Calculated properties

PtCu2Al in I-4m2 was studied in MACE-MPA-0 (machine-learned potential), where its ΔHf equals -0.5 eV atom⁻¹.

Within DFT (PBEsol), W2Nb2Ge3Si5 in P4mm is found to have a ΔHf of -0.4 eV atom⁻¹.

CuPt in P4/nmm was studied in TM, where its ΔHf equals -0.1 eV atom⁻¹.

Within r²SCAN+SOC, Pb3SnSe4 in P4/mmm is found to have a ΔHf of -0.5 eV atom⁻¹.

Al4N3P in Pmm2 was studied in PBEsol+D3(BJ), where its ΔHf equals -1.1 eV atom⁻¹.

Within DFT (PBEsol), ZrNi2Zn3 in P6/mmm is found to have a ΔHf of -0.4 eV atom⁻¹.

Within WC, BaPdInGa in R3m is found to have a ΔHf of -0.6 eV atom⁻¹.

KPbIrH6 in F-43m was studied in SevenNet-0 (machine-learned potential), where its ΔHf equals -0.2 eV atom⁻¹.

YNi3Cu2 in P6/mmm was studied in WC, where its ΔHf equals -0.3 eV atom⁻¹.

Within hybrid DFT (HSE06), Mn2Ge2STe3 in R3m (remark: not the ground state) is found to have a ΔHf of -0.4 eV atom⁻¹.

Within DFT (r2SCAN), Hf2Au3Rh in P4mm is found to have a ΔHf of -0.7 eV atom⁻¹.

andalusite (Al2SiO5) was studied in DFT (PBEsol), where its ΔHf equals -3.0 eV atom⁻¹. Experimentally, Al2SiO5 (Pnnm) has a formation enthalpy of -2592 kJ/mol (298 K, NIST-JANAF thermochemical tables).

Within DFT (r2SCAN), ScMg2 in Cmcm is found to have a ΔHf of 0.0 eV atom⁻¹.

KNa5H4F2 in Cm was studied in RPA@r²SCAN, where its ΔHf equals -1.2 eV atom⁻¹.

stibnite diantimony trisulfide in Pnma was studied in r²SCAN+rVV10, where its ΔHf equals -0.4 eV atom⁻¹. When it is measured, the formation enthalpy is -141.8 kJ/mol, or -0.2939 eV/atom (298 K).

SnWS2Se2 in Cm was studied in rVV10, where its ΔHf equals -0.3 eV atom⁻¹.